monoclinic ZnInGeN3 (P21, monoclinic), neutral Zn antisite on the Ge site, 36-site supercell by RS-DDH (remark: doubtful: the moment doesn't fit the electron count, so bands are partly filled on this k-mesh) → calculated largest gap near E_F 0.936 eV, calculated highest occupied to lowest unoccupied eigenvalue gap 0.000 eV, M_tot per cell 1.5 μB, highest spin magnetic moment among all atomic sites 0.462 μB
SnGe9Si2 (Cm), Ga substituting for Ge (site 4 of 9), 1 in 27 by HSE → calculated largest gap near E_F 0.322 eV, calculated highest occupied to lowest unoccupied eigenvalue gap 0.000 eV
Hg7ZnTe8 (Amm2) by r2SCAN0 → calculated largest gap near E_F 0.873 eV, calculated highest occupied to lowest unoccupied eigenvalue gap 0.873 eV
Ca4BiTe2Br (I4/mmm) by HSE → calculated largest gap near E_F 1.852 eV, calculated highest occupied to lowest unoccupied eigenvalue gap 1.852 eV
GeP, atomically thin sheet by HSE → calculated largest gap near E_F 1.999 eV, calculated highest occupied to lowest unoccupied eigenvalue gap 1.999 eV
monoclinic Ga3AlBAs5 (Cm, monoclinic), substitutional Sn impurity at the Ga site (site 2 of 3), 1 out of 15 by HSE06+SOC (remark: doubtful: the cells may be in different spin or electronic states, so their differences needn't come from the stated change) → calculated largest gap near E_F 0.867 eV
cubic CaSiO3 perovskite, substitutional Sn impurity at the Si site, 1 out of 8 by PBEsol+U+SOC → calculated largest gap near E_F 3.415 eV, calculated highest occupied to lowest unoccupied eigenvalue gap 3.415 eV
tetragonal BeAg2SiSe4 (I-4, tetragonal) by HSE → calculated largest gap near E_F 2.492 eV, calculated highest occupied to lowest unoccupied eigenvalue gap 2.492 eV
monoclinic La2NiZnO6 (C2/m, monoclinic), neutral Zn vacancy, 40-site supercell by DD-r2SCANH → calculated largest gap near E_F 1.343 eV, calculated highest occupied to lowest unoccupied eigenvalue gap 0.000 eV, M_tot per cell 2 μB, highest spin magnetic moment among all atomic sites 0.226 μB
AuI (Fddd) by r2SCAN+rVV10 → calculated largest gap near E_F 2.147 eV, calculated highest occupied to lowest unoccupied eigenvalue gap 2.147 eV
cubic Ra2LuSbO6 (Fm-3m, cubic), substitutional Ba impurity at the Ra site, 1 out of 8 by HSE → calculated largest gap near E_F 5.159 eV, calculated highest occupied to lowest unoccupied eigenvalue gap 5.159 eV
orthorhombic ordered Mg0.2Zn0.8O (Immm, orthorhombic), substitutional Ag impurity at the Zn site (site 2 of 2), 1 out of 20 by HSE → calculated largest gap near E_F 1.654 eV, calculated highest occupied to lowest unoccupied eigenvalue gap 1.654 eV, M_tot per cell 1 μB, highest spin magnetic moment among all atomic sites 0.495 μB [measured: Mg0.2Zn0.8O (wurtzite, P63mc): band gap 3.58 eV (film, 300 K, UV-Vis transmittance and reflectance)]
rhombohedral CdCoC2O6 (R-3, rhombohedral), substitutional S impurity at the O site, 1 out of 24 by GGA-PBEsol (remark: doubtful) → calculated largest gap near E_F 0.804 eV
LN-type ZnSnO3, substitutional Si impurity at the O site, 1 out of 24 by AK13 → calculated largest gap near E_F 1.032 eV, calculated highest occupied to lowest unoccupied eigenvalue gap 0.788 eV [measured: undoped ZnSnO3 (R3c): band gap 3.4 eV]
rhombohedral SrBiO3 (R3, rhombohedral), neutral Sr vacancy (site 2 of 2), 30-site supercell by r²SCAN (remark: doubtful: the moment doesn't fit the electron count, so bands are partly filled on this k-mesh) → calculated largest gap near E_F 1.353 eV, calculated highest occupied to lowest unoccupied eigenvalue gap 0.000 eV
triclinic PdB11Si4 (P1, triclinic), distant pair by HSE → calculated largest gap near E_F 0.380 eV, calculated highest occupied to lowest unoccupied eigenvalue gap 0.380 eV
monoclinic RbCaBrI2 (P21/m, monoclinic), substitutional Se impurity at the Br site, 1 out of 6 by GGA-PBEsol → calculated largest gap near E_F 2.224 eV, calculated highest occupied to lowest unoccupied eigenvalue gap 0.525 eV
SrY2O4 (Cmcm), Na substituting for Sr, 1 in 4 by r²SCAN → calculated largest gap near E_F 3.704 eV, calculated highest occupied to lowest unoccupied eigenvalue gap 0.000 eV [measured: undoped SrY2O4 (Pnma): band gap 6.1 eV (vacuum-ultraviolet reflectance)]
triclinic SrCa2CuF8 (P-1, triclinic) by LDA+U → calculated largest gap near E_F 2.892 eV, calculated highest occupied to lowest unoccupied eigenvalue gap 2.638 eV
In2AlAs3 (Pm) by HSE → calculated largest gap near E_F 1.058 eV, calculated highest occupied to lowest unoccupied eigenvalue gap 1.058 eV
CdZn3Se4 (P-4m2) by r2SCANh → calculated largest gap near E_F 2.154 eV, calculated highest occupied to lowest unoccupied eigenvalue gap 2.154 eV [measured: CdZn3Se4 (alloy, F-43m): band gap 2.46 eV (film, 15 K, photoluminescence)]
RbZn2BO3Br2 (R32), Cl substituting for Br, 1 in 8 by DD-RSH-CAM → calculated largest gap near E_F 7.645 eV, calculated highest occupied to lowest unoccupied eigenvalue gap 7.645 eV [measured: undoped RbZn2BO3Br2 (R32): optical gap 5.79 eV (UV absorption edge)]
rhombohedral Bi2Se3 (R-3m) by r2SCAN+D3(BJ) → calculated largest gap near E_F 0.632 eV, calculated highest occupied to lowest unoccupied eigenvalue gap 0.632 eV [measured: band gap 0.27 eV (tetradymite, 298 K)]
Ba3CaSe4 (Cmmm), As substituting for Se (next to 5 Ba and 1 Ca), 1 in 16 by r2SCAN+rVV10 → calculated largest gap near E_F 1.098 eV, calculated highest occupied to lowest unoccupied eigenvalue gap 0.304 eV
rhombohedral BaSrBiSbO6 (R3, rhombohedral), neutral interstitial Sb, 30-site supercell by r2SCAN+rVV10+SOC → calculated largest gap near E_F 0.836 eV, calculated highest occupied to lowest unoccupied eigenvalue gap 0.000 eV
trigonal Sn4Si3Ge5 (P3m1, trigonal), neutral Sn antisite on the Si site (site 1 of 3), 36-site supercell by Hartree-Fock (remark: doubtful) → calculated largest gap near E_F 0.987 eV, calculated highest occupied to lowest unoccupied eigenvalue gap 0.987 eV
Si2N2O (Cmc21), Se substituting for O, 1 in 12 by DFT-LDA → calculated largest gap near E_F 4.491 eV, calculated highest occupied to lowest unoccupied eigenvalue gap 4.491 eV
cubic ordered Sc2Cd0.5Zn0.5O4 (F-43m, cubic), neutral O vacancy (next to 3 Sc and 1 Zn), 28-site supercell by DD-r2SCANH → calculated largest gap near E_F 3.878 eV, calculated highest occupied to lowest unoccupied eigenvalue gap 3.878 eV
hexagonal KSrSb (P63/mmc, hexagonal), substitutional Cs impurity at the K site, 1 out of 16 by HSE (remark: doubtful: the step to a band edge, which was taken from another method's bands, may not hold here) → calculated largest gap near E_F 1.038 eV, calculated highest occupied to lowest unoccupied eigenvalue gap 1.038 eV
orthorhombic MgSc2SnN4 (Pmm2, orthorhombic), neutral Sn vacancy, 32-site supercell by HSE (remark: doubtful: the run may have ended in a false, metastable or unconverged electronic or spin state) → calculated largest gap near E_F 1.170 eV, M_tot per cell 4 μB, highest spin magnetic moment among all atomic sites 1.137 μB
trigonal Pb6S2Se3Te (P3m1, trigonal), neutral Se antisite on the S site (site 1 of 2), 36-site supercell by HSEsol → calculated largest gap near E_F 0.779 eV, calculated highest occupied to lowest unoccupied eigenvalue gap 0.779 eV
RuAl2 (Fddd), Te substituting for Ru, 1 in 8 by HSE → calculated largest gap near E_F 0.283 eV, calculated highest occupied to lowest unoccupied eigenvalue gap 0.283 eV [measured: undoped RuAl2 (Fddd): band gap 0.3 eV (polycrystal, 95% dense, Arrhenius fit of resistivity above 500 K)]